When Gd2Y3P4 (C2/m) is calculated with DFT (PBE), the largest atomic moment is 6.96 μB, the magnetisation is 0.00 T, the size of the spin polarisation at Fermi level is 0.0 % and the lead of parallel spins over the best other order is -10 meV per magnetic atom. When VMoO5 (P4/n) is measured, the ordered moment is 0.41 μB (for V, 2 K, neutron powder diffraction). We ran r²SCAN+U on VMoO5 (P4/nmm) and found that its largest atomic moment is 0.66 μB, its magnetisation is 0.00 T and its lead of parallel spins over the best other order is -23 meV per magnetic atom. When Gd2AuO3F (P3m1) is calculated with r2SCAN meta-GGA, the largest atomic moment is 6.88 μB, the magnetisation is 0.00 T and the lead of parallel spins over the best other order is -2 meV per magnetic atom. When Mn3V3O10 (P-1) is calculated with r²SCAN+U (remark: the magnetic order is undecided), the largest atomic moment is 4.10 μB, the magnetisation is 0.00 T and the lead of parallel spins over the best other order is -0.9 meV per magnetic atom. When hexavanadium tridecaoxide (C2/m) is calculated with r²SCAN+U, the largest atomic moment is 0.80 μB, the magnetisation is 0.21 T and the size of the spin polarisation at Fermi level is 100 %. When Cr3MgO4 (P-43n) is calculated with HSE06 hybrid DFT, the largest atomic moment is 2.90 μB, the magnetisation is 0.00 T and the lead of parallel spins over the best other order is -351 meV per magnetic atom. We ran r2SCAN meta-GGA on InMnY (Imma) and found that its largest atomic moment is 4.07 μB, its magnetisation is 0.00 T, its size of the spin polarisation at Fermi level is 0.0 % and its lead of parallel spins over the best other order is -56 meV per magnetic atom. When cubic perovskite VRbF3 is calculated with r2SCAN meta-GGA, the largest atomic moment is 2.26 μB, the magnetisation is 0.00 T and the lead of parallel spins over the best other order is -42 meV per magnetic atom. We ran r2SCAN meta-GGA on Mn4LuSrP4 (P4/mmm) and found that its largest atomic moment is 3.20 μB, its magnetisation is 0.00 T, its size of the spin polarisation at Fermi level is 0.0 % and its lead of parallel spins over the best other order is -82 meV per magnetic atom. We ran r²SCAN+U on Ac2NiCoO6 (P21/c) and found that its largest atomic moment is 2.79 μB and its magnetisation is 0.48 T. We ran DFT (PBE) on Mg15Gd2 (R-3m) and found that its largest atomic moment is 7.15 μB, its magnetisation is 0.00 T, its size of the spin polarisation at Fermi level is 0.0 % and its lead of parallel spins over the best other order is -11 meV per magnetic atom. We ran r²SCAN+U on Co3Li3Te2O12 (P-1) (remark: the magnetic order is undecided) and found that its largest atomic moment is 3.05 μB, its magnetisation is 0.24 T and its lead of parallel spins over the best other order is 0.0 meV per magnetic atom.